DFT results

Formula	Symmetry	System	experimental value	Functional	Remark	Result
PdIn2	P4/mmm	-	-	AM05	-	density of states within about 0.2 eV of the Fermi level 0.380 states/eV per atom; mean Fermi velocity 9.774 10⁵ m/s; shear modulus (Hill average) 22.52 GPa; Young's modulus (Hill average) 61.71 GPa; elastic constant C11 96.35 GPa; elastic constant C12 52.73 GPa
AgTlSe2	R-3m	+1.2% biaxial strain in the (11-20) plane	-	DFT (r2SCAN)	-	density of states within about 0.2 eV of the Fermi level 0.608 states/eV per atom; mean Fermi velocity 4.782 10⁵ m/s; energy relative to the unstrained cell 1.744 meV/atom; mean in-plane stress, positive in tension 0.962 GPa
SrRbCsTe2O8	R3m	-	-	DFT (r2SCAN)	-	density 4.679 g/cm³; mean distance to the nearest neighbour 2.022 Å; lattice constant a 6.100 Å; mean distance from the Te site to its 4 nearest neighbours 1.821 Å
BaS2	Immm	-	BaS2 (C2/c): highest zone-centre phonon = 474 cm⁻¹ (nanostructure, Raman)	DFT-LDA	without LO-TO splitting	top optical phonon 455 cm⁻¹
NbCsNa2O4	I-42m	-	-	DFT (PBEsol)	without LO-TO splitting	top optical phonon 799 cm⁻¹
TiZn2GeO6	R3	-	-	N12	-	energy of formation -1.96 eV per atom
CaPb4Se5	I4/m	-	-	PET-OMat-S (machine-learned potential)	-	energy of formation -0.85 eV per atom
WNbO4	Cmmm	-	-	DFT (PBEsol)	-	bulk modulus 279 GPa
Al2GaN3	Immm	-	Al2GaN3 (alloy, P63mc): band gap = 4.87 eV (film, optical transmittance and reflectance)	PBEsol+SOC	-	calculated smallest direct gap 2.847 eV
TaNb6Zn	Pm-3	-	-	hybrid DFT (HSE06)	-	volume 17.6 Å³ per atom
AgCsPo	P4/nmm	-	-	PET-MAD-S 1.6 (machine-learned potential)	-	volume 38.0 Å³ per atom
K6F4BrCl	C2/m	-	-	DFT (PBEsol)	-	transverse speed of sound in a polycrystal 2.130 km/s; elastic Debye temperature 244.5 K